Computed values

Crystal  Space group  Case  Functional  Remark  Result  experimental value
tetragonal Ca₃Fe₂O₅I₂  No. 139  -  r2SCAN  -  heat of formation -2.25 eV per atom  -
hexagonal lutetium trifluoride  No. 176  -  HSEsol  -  calculated energy gap 10.36 eV  -
tetragonal Hf₂ZrSiO₈  No. 111  -  GAM  -  mean atomic volume 10.7 Å³/atom  -
triclinic C₄H₂₀Al₄Cl₂P₂O₆  No. 2  -  HSE06+D3  -  calculated energy gap 3.18 eV  -
tetragonal Y₅Ti₃N₈  No. 139  C2/m order with 58% unlike pairs  SevenNet-0 (machine-learned potential)  -  Voigt–Reuss–Hill shear modulus 94.93 GPa; isotropic Young's modulus in the Voigt–Reuss–Hill (VRH) scheme 242.2 GPa; energy relative to the R3̄m ordering 33.36 meV per atom; Poisson's ratio (Hill) 0.276; polycrystalline longitudinal elastic wave velocity v_l 7.339 km s⁻¹; S-wave velocity of the polycrystalline material 4.086 km s⁻¹  -
monoclinic La₄Co₂ZnCd₂  No. 6  -  WC  -  density of states N(E) averaged over approximately E_F ± 0.2 eV 0.862 states/eV per atom  -
monoclinic Be₂ZnHg₅S₈  No. 5  -  HSE06  -  theoretical density 6.441 g/cm³; ⟨d_NN⟩ 2.271 Å; lattice constant a 7.932 Å; unit-cell parameter b 11.00 Å; cell length c 7.936 Å; β angle of the conventional unit cell 90.01 deg  -
TiW4  Fmmm  -  optB88-vdW  -  density of states N(E) averaged over approximately E_F ± 0.2 eV 0.699 states/eV per atom  -
rhombohedral K₃RbMgP₂  No. 160  -  PET-MAD-S 1.6 (machine-learned potential)  without LO-TO splitting  ω_max(Γ) 468 cm⁻¹  -
Pt5Ga3  Pbam  -  PET-MAD-S 1.6 (machine-learned potential)  -  mean atomic volume 15.0 Å³/atom  Pt5Ga3 (Cmmm): volume 14.74 Å³/atom (diffraction)
Al4TeSeS2  P1  -  r2SCAN+D3(BJ)  -  electron effective mass 0.50 mₑ  -
monoclinic Ru₃Ni₇  No. 12  -  r2SCAN  -  theoretical density 10.11 g/cm³; ⟨d_NN⟩ 2.512 Å; lattice constant a 13.00 Å; unit-cell parameter b 3.585 Å; cell length c 5.114 Å; β angle of the conventional unit cell 100.2 deg  -
monoclinic SnMoS₂Se₂  No. 6  at 4 GPa  HSE06  doubtful: the average over energy may be far from the value at the Fermi level itself, and can even change the other way  density of states N(E) averaged over approximately E_F ± 0.2 eV 0.203 states/eV per atom  -
V5Nb3  P4/mmm  on the lattice of V5Mo3  OFR2  -  density of states N(E) averaged over approximately E_F ± 0.2 eV 1.504 states/eV per atom  -
FeMn  R-3m  -  LDA  not the ground state; doubtful: it includes the strain energy of another functional's geometry  heat of formation -0.06 eV per atom  -
cubic MnRh₂S₄  No. 227  -  r2SCAN  -  polycrystalline longitudinal elastic wave velocity v_l 5.605 km s⁻¹; S-wave velocity of the polycrystalline material 2.901 km s⁻¹; Debye characteristic temperature from elastic data 369.4 K  -
CdSnCl6  R-3  -  HSE06+BSE  -  binding energy E_bind of the lowest momentum-direct exciton 0.687 eV; lowest bright exciton energy 2.734 eV; reflectance at 589 nm 13.48 %; refractive index n (λ = 589 nm) 2.161  -
tetragonal Li₂MgPbS₄  No. 82  -  mBJ  doubtful  electron effective mass 0.77 mₑ  -
Ti6AgSe8  R-3  -  HSE06  -  heat of formation -1.09 eV per atom  -
monoclinic InGa₃Al₄N₂P₆  No. 8  -  r2SCAN  -  lattice constant a 25.51 Å; unit-cell parameter b 3.732 Å; cell length c 6.518 Å; theoretical density 3.573 g/cm³; ⟨d_NN⟩ 2.240 Å; β angle of the conventional unit cell 104.7 deg  -
monoclinic SnGeSi₄N₈  No. 6  -  GFN1-xTB (tight binding)  -  electron effective mass 1.52 mₑ  -
tetragonal La₄Ag₃Au  No. 123  at 1 GPa  BEEF-vdW  -  calculated energy gap 0.00 eV  -
orthorhombic SrAgAs  No. 71  -  HSE06  doubtful: the gap is so narrow that the bands may be inverted  directionally averaged hole effective mass (harmonic mean) 0.172 mₑ  -
rhombohedral CoAgBi₆  No. 148  on the lattice of CoAgSn6  PBEsol  -  ⟨d_NN⟩ 2.538 Å; avg. 1NN shell distance (Bi site) 2.505 Å  -